First-principles data

compound; space group; theory; mean atomic volume [Å³/atom]; lab value
YFeO3; P63cm; r2SCAN+U; 12.5; YFeO3 (Pnma): volume 11.19 Å³/atom (diffraction)
orthorhombic RhYGe; #62; DFT (r2SCAN); 18.7; -
MgInS2; Fd-3m; DFT (r2SCAN); 20.1; -
monoclinic diphosphorus trisulfide (P₂S₃); #13; r2SCAN+rVV10; 23.0; -
zinc-blende cobalt mononitride; -; DFT (r2SCAN); 9.6; -
Pd5CuHg3; C2/m; DFT (r2SCAN); 16.3; -
Bi2O3; P-421c; r2SCANh; 17.3; volume 16.91 Å³/atom (diffraction)
tetragonal Au₄W₂Ta₃Mg₃; #123; DFT (r2SCAN); 17.4; -